According to DFT (PBEsol), Sr₂CoRuFe₂Si₄ (C222) has a lowest optical phonon at the zone centre (negative if imaginary) of 123.5 cm⁻¹.

At the vdW-DF3-opt2 level, ScIr₂Ga₄ (R3̄m) shows a formation energy of -0.61 eV/atom.

According to DFT (PBEsol), ordered In₀.₅Ga₀.₅O (R3̄m) has a density of states within about 0.4 eV of the Fermi level of 0.047 states/eV per atom and a highest zone-centre vibration of the computed cell of 614.8 cm⁻¹.

At the r2SCAN meta-GGA level, Sc4SiSeS2 (P2/m) shows a density of states within about 0.2 eV of the Fermi level of 0.388 states/eV per atom.

At the DFT (PBEsol) level, LaCuGa₆ (P4/mmm) shows an elastic constant C33 of 164.8 GPa, an elastic constant C44 of 50.26 GPa, a Poisson's ratio (Hill average) of 0.268, a longitudinal speed of sound in a polycrystal of 4.529 km/s, a transverse speed of sound in a polycrystal of 2.550 km/s and an elastic Debye temperature of 321.3 K.

At the N12-SX level, RuPSe (P2₁/c) (under 12 GPa pressure) shows a calculated band gap of 0.96 eV.

According to r2SCAN meta-GGA, Ca₂Zn₃SSe₄ (R3m) has a formation energy of -1.24 eV/atom.

According to r2SCAN meta-GGA, BaCaLa₂Au (P4/mmm) has a density of 5.122 g/cm³, a mean distance to the nearest neighbour of 3.224 Å, a lattice constant a of 5.964 Å, a lattice constant c of 5.944 Å and a mean distance from the Au site to its 6 nearest neighbours of 2.979 Å.

At the DFT (PBEsol) level, NiAu (R3̄m) shows a net magnetic moment of 0.19 μB/atom.

According to MS-PBEl, V₃PtN (Pmmm) has a density of states within about 0.2 eV of the Fermi level of 0.784 states/eV per atom.

According to r2SCAN meta-GGA, orthorhombic KNbO₃ ([001]–[100] shear strain: +3.38%) has a static dielectric constant of 43.5. As measured, unstrained KNbO3 (perovskite, Amm2) has a static permittivity of 700 (298 K).

According to HSE06 hybrid DFT, Fe4HfSi3 (P4/mmm) has a bulk modulus of 260 GPa.

At the r2SCAN meta-GGA level, rock salt AlN (under biaxial strain of -2% in the (110) plane) (remark: without LO-TO splitting) shows a highest zone-center phonon frequency of 559 cm-1. Measurements on AlN (F-43m) find a highest zone-centre phonon of 646 cm⁻¹ (film, infrared spectroscopic ellipsometry).

According to SCAN+rVV10, Mo₆RuAlC₄ (P6̄m2) has a density of states within about 0.4 eV of the Fermi level of 0.630 states/eV per atom.

According to MACE-MPA-0 (machine-learned potential), YTiO (P4/nmm) (remark: without LO-TO splitting) has a highest zone-center phonon frequency of 306 cm-1.

At the DFT (PBEsol) level, YGe₃ (Cmcm) shows a density of states within about 0.2 eV of the Fermi level of 0.312 states/eV per atom.

At the optB86b-vdW+U level, BeZn₅Se₆ (P3m1) shows a hole mass (harmonic mean over directions) of 0.339 m_e.

At the optB88-vdW level, BeZnSi2As4 (I-4) shows a volume of 20.8 Å³/atom.

At the SevenNet-l3i5 (machine-learned potential) level, ZnHfO₃ (R3c) shows a volume of 11.9 Å³/atom.

At the DFT-LDA level, Sc2MnAgC (P4/mmm) (+1.5% uniaxial strain along [001]) shows a density of states within about 0.4 eV of the Fermi level of 0.796 states/eV per atom and a largest spin moment on one atom of 2.433 μB.

At the r2SCAN meta-GGA level, wolframite-type InVO₄ (under biaxial strain of +1.5% in the (100) plane) shows a lowest optical phonon at the zone centre (negative if imaginary) of 78.85 cm⁻¹, a mean electronic relative permittivity of 6.181 and a long-wavelength refractive index (mean over directions) of 2.486.

At the r2SCAN meta-GGA level, Mg₆TlGaN (F4̄3m) shows a volume of 18.4 Å³/atom.

According to HSE06 hybrid DFT, ordered BaZn₂Al₀.₅Ga₀.₅Sn (Amm2) has a volume of 24.3 Å³/atom.

At the WC level, Ga₂Al₃PBi₄ (R3m) (cell parameters taken from Ga₂Al₃PSb₄) shows a density of states within about 0.2 eV of the Fermi level of 0.059 states/eV per atom.